Computed values

Formula; Symmetry; Functional; Result; expt.
Sr2MnZrS5; No. 36; r2SCAN; "a-axis electron effective mass 0.28 mₑ; electron mass parallel to the c-axis 1.3 mₑ; electron m* (∥ b) 8.8 mₑ"; -
Li2AgRuCl8; P2/m; r2SCAN shifted to the HSE06 gap; "refractive index at 589 nm at 44° to the c axis 0.18; n (E ∥ b, λ = 589 nm) 0.98; refractive index at 589 nm for light polarized at 40° to a 2.45"; -
TaFe2Ni9; P4/mmm; r2SCAN; "shortest Fe–Ni bond length 2.46 angstrom; first-neighbor distance r(Ni–Ni) 2.49 angstrom; shortest Ta–Ni bond length 2.52 angstrom"; -
Sc2AgZn3; Fmmm; r2SCAN; "unscreened Drude plasma frequency ħω_p 4.78 eV; lowest bare plasma energy over all polarisations 3.92 eV; lowest-energy plasmon 6.83 eV; LSPR quality factor −ε′/ε″ (λ = 633 nm) 0.67; solar-weighted absorptance of an optically thick sample 38 %; visible light transmission (VLT) through a 10 nm film 39 %"; -
BaY2GeN4; Cmcm; r2SCAN; "stiffness coefficient c44 65.4 GPa; stiffness coefficient c55 88.7 GPa; stiffness coefficient c66 75.8 GPa"; -
open-framework Si (Si24); Cmcm; r2SCAN; bulk modulus B 84 GPa; bulk modulus = 91 GPa (powder, synchrotron X-ray diffraction in a diamond anvil cell)
KTaB2O6; No. 31; r2SCAN; "avg. Bader charge (K) 0.91 e; avg. Bader charge (Ta) 3.10 e; avg. Bader charge (B) 2.43 e; avg. Bader charge (O) -1.48 e"; -
Ca2Ni3PdSn4; P-4m2; r2SCAN; "reflectivity (450 nm) 42 %; reflectivity (550 nm) 53 %; reflectivity (633 nm) 61 %; reflectivity (650 nm) 63 %"; -